Calculated properties

compound	symmetry	functional	net moment [μB/atom]	experiment
BaUCl6	R-3	r2SCAN+U	0.25	-
PbV$_2$(P$_2$O$_7$)$_2$	P-1, triclinic	r2SCAN+U	0.19	-
V$_6$PtGa$_5$	Immm, orthorhombic	r²SCAN	0.00	-
La4FeOS6	Cm	r²SCAN	0.00	-
Cs2HgPuBr6	Pmmn	r2SCAN+U	0.00	-
Li$_2$V$_3$Si$_3$O$_{10}$	C2/c, monoclinic	r2SCAN+U	0.17	-
Ti$_4$NbRu	C2/m, monoclinic	r²SCAN	0.05	-
CaLa$_{14}$Al	P4/mmm, tetragonal	r²SCAN	0.00	-
Ac$_3$NpN$_4$	Pmn2$_1$, orthorhombic	r²SCAN	0.00	-
GdYV$_2$O$_8$	I-4m2, tetragonal	r²SCAN	0.58	-
Zr$_2$VAl$_3$	R-3m, rhombohedral	r²SCAN	0.00	-
Zr$_4$V$_3$Mn$_5$	Amm2, orthorhombic	r²SCAN	0.40	-
CsGd$_2$Ag$_3$Te$_5$	Cmcm, orthorhombic	r2SCAN+rVV10	0.00	-
Hf$_7$P$_4$	C2/m, monoclinic	r²SCAN	0.04	-
TlMnAs$_3$S$_6$	P31c, trigonal	r²SCAN	0.00	-
Pu$_3$SeBr$_7$	P3m1, trigonal	r2SCAN+rVV10	1.36	-
Ba2AlIrO6	Fm-3m	r²SCAN	0.20	-
Sc5Co4Ir	P4/mmm	r²SCAN	0.00	-
Ca$_3$MnO$_4$	C2/m, monoclinic	r2SCAN+U	0.00	-
CoNb$_4$Te$_4$	Pbam, orthorhombic	r2SCAN+rVV10	0.00	-
Sc$_3$ZrIn	C2/m, monoclinic	r²SCAN	0.19	-
EuPtGe$_3$	I4mm, tetragonal	r²SCAN	0.00	saturation moment per atom = 1.3 μB (BaNiSn3-type tetragonal, single crystal, in a saturating field, 1.85 K, magnetisation)
ScFePt$_2$	P4/mmm, tetragonal	r²SCAN	0.00	-
Cs$_2$Rb$_3$PuO$_6$	C2/m, monoclinic	r2SCAN+U	0.08	-